Simulation summary

## AuPt2Zn [Pmm2], lattice parameters set to Pt2CuZn values
rMS-RPBEl results
calculated band gap: 0.0 eV

## BaSrAsI [R3m], on the lattice of BaSrSbI
HSE06 results
calculated lowest direct bandgap: 2.279 eV

## AlLiSe2 [P-4m2]
HSE06 results
effective mass of electrons: 0.23 m_0

## HgMgN2Sr [I4mm]
PBEsol results
remark: doubtful: the gap is so narrow that the bands may be crossed or inverted
calculated band gap: 0.1 eV

## AlIn2N4Sc [R-3m]
PBEsol results
directionally averaged long-wavelength refractive index: 2.897

## C2GaNiW4 [P-6m2], lattice parameters set to V4NiGaC2 values
r2SCAN results
average nearest-neighbor distance ⟨dNN⟩: 2.178 Å
average nearest-neighbor distance at the 3-coordinate W site: 2.056 Å

## HfO6Sc2Sr [R-3]
r2SCAN results
effective mass of electrons: 1.41 m_0

## CaYZn2 [Fm-3m]
LDA results
cell volume per atom: 21 Å^3/atom

## As2Mg2Zn [P3m1]
PBEsol results
cell volume per atom: 20 Å^3/atom

## C5Si4Sn [I-4m2]
r2SCAN results
cell length a: 3.169 Å
c lattice constant: 22.58 Å
D_calc: 4.262 g cm⁻³
average nearest-neighbor distance ⟨dNN⟩: 1.923 Å

## YScIn2N4 [Cm]
PBEsol on HSE06 bands with spin–orbit coupling results
orientation-averaged electron mobility at 300 K: 1077 cm²/(V s)

## Bi2OS2 [P4/nmm], +3% (001) biaxial strain, out-of-plane dimension fixed
DSH+SOC results
calculated lowest direct bandgap: 0.712 eV
experiment: unstrained Bi2OS2 (tetragonal layered, CeOBiS2 type, P4/nmm): band gap 0.99 eV (powder, diffuse reflectance)

## BrCs [R3m]
DD-r²SCANH results
calculated band gap: 7.1 eV
experiment: BrCs (CsCl type, Pm-3m): band gap 7.3 eV (mostly low-temperature values)

## B4Zr3 [Immm]
r2SCAN results
density of states within about 0.4 eV of the Fermi energy: 0.422 states/eV per atom

## Rb4HI3 [Cmmm]
PBEsol results
remark: doubtful
harmonic average of the effective mass of holes over crystal directions: 6.744 m_0

## RuIr3 [I4/mmm]
PBEsol results
cell volume per atom: 14 Å^3/atom

## S8ScY3 [P1]
r2SCAN results
effective mass of electrons: 0.49 m_0

## AlSc2Zn [P4/mmm], ε_biax = +2% in the (110) plane
PET-OMAD-S (machine-learned potential) results
remark: without LO-TO splitting
top zone-centre optical mode: 268 cm⁻¹

## Cd2Br3Cl3 [C2], at 1 GPa
PBEsol results
static dielectric constant: 8

## BaCuRh2 [R-3m]
HSE06 results
calculated band gap: 0.0 eV

## BeCdP4Sn2 [I-4]
PBEsol results
bulk elastic modulus: 71 GPa

## 10H-SiC [P3m1], at 16 GPa
r2SCAN results
static dielectric constant: 10
experiment: SiC (4H, P63mc) at ambient pressure: static permittivity 10 (300 K)

## Al3Ga2N5 [R3m], ε_biax = -3.6% in the (0001) plane
PBEsol results
cell volume per atom: 10 Å^3/atom

## Co2Ge2Ni [P3m1]
PET-OMat-S (machine-learned potential) results
ΔEf: -0.2 eV per atom